DFT results

With MACE-MPA-0+D3(BJ) (machine-learned potential), we obtain for MoS₃Se₃W₂ [Cm, monoclinic] a cell volume per atom of 19.0 Å³/atom.
Calculations on Bi₂Sb₂SeTe₅ [Cm, monoclinic] with SevenNet-l3i5+D3(BJ) (machine-learned potential) yield a cell volume per atom of 31.5 Å³/atom.
Calculations on half-Heusler lithium zinc arsenide [F4̄3m, cubic] with PBE yield a cell volume per atom of 18.0 Å³/atom.
With PBE+D3(BJ), we obtain for VNbSe4 [P2/m] a cell volume per atom of 19.9 Å³/atom.
Calculations on Zr2SnGeO8 [I-42m] with PBEsol yield a cell volume per atom of 10.8 Å³/atom.
Calculations on Zr4CAs4 [I4/mmm] with PET-OMat-S (machine-learned potential) yield a cell volume per atom of 26.5 Å³/atom.
Calculations on trigermanium tetranitride [I4̄3d, cubic] with PBEsol yield a cell volume per atom of 11.3 Å³/atom.
With r²SCAN, we obtain for tantalum(III) nitride [I4₁md, tetragonal] a cell volume per atom of 10.8 Å³/atom. Experiment gives TaN (P6/mmm) a volume of 11.28 Å³/atom (diffraction).
With r²SCAN+D3(BJ)-ATM, we obtain for NaLiH2 [P4/mmm] a cell volume per atom of 10.9 Å³/atom.
With SevenNet-l3i5 (machine-learned potential), we obtain for Ruddlesden-Popper barium orthoplumbate [I4/mmm, tetragonal] a cell volume per atom of 18.5 Å³/atom. In the lab, Ba2PbO4 (I4/mmm) shows a volume of 17.53 Å³/atom (diffraction).
With PET-OMAD-S (machine-learned potential), we obtain for CP₂Ta₃ [R32, rhombohedral] a cell volume per atom of 14.1 Å³/atom.
Calculations on CdO₈Rh₄Zn [F4̄3m, cubic] with r²SCAN yield a cell volume per atom of 11.7 Å³/atom.
With PBEsol, we obtain for ClF₃Li₄ [Pm3̄m, cubic] a cell volume per atom of 10.8 Å³/atom.
Calculations on C₂NbTa [Pmm2, orthorhombic] with PBEsol yield a cell volume per atom of 11.3 Å³/atom.
With LDA, we obtain for AsO₈PSc₂ [I4̄m2, tetragonal] a cell volume per atom of 10.7 Å³/atom.
Calculations on BaCaMoO₈W [I4̄, tetragonal] with PBEsol yield a cell volume per atom of 14.6 Å³/atom.
With PBEsol, we obtain for CsCl-type AlPd a cell volume per atom of 14.1 Å³/atom.
With r²SCAN, we obtain for AlCu2InO4 [P-3m1] a cell volume per atom of 11.8 Å³/atom.
Calculations on BaF₄Sr [Pmn2₁, orthorhombic] with PET-MAD-S 1.6 (machine-learned potential) yield a cell volume per atom of 16.4 Å³/atom.
With PBEsol, we obtain for Nb₅Sn₆VY [Cmm2, orthorhombic] a cell volume per atom of 20.6 Å³/atom.
Calculations on Bi₃Ge₄SbTe₁₀ [Pm, monoclinic] with MACE-MPA-0 (machine-learned potential) yield a cell volume per atom of 33.4 Å³/atom.
Calculations on GaN₂Sc [C2/m, monoclinic] with PBE yield a cell volume per atom of 10.7 Å³/atom.
Calculations on dicopper antimonide [P4/nmm, tetragonal] with PBE yield a cell volume per atom of 16.7 Å³/atom. In the lab, it shows a volume of 16.28 Å³/atom (diffraction).
With LDA, we obtain for calcium magnesium disilicate [R3̄, rhombohedral] a cell volume per atom of 11.0 Å³/atom. As measured, CaMgSi2O6 (C2/c) has a volume of 10.98 Å³/atom (diffraction).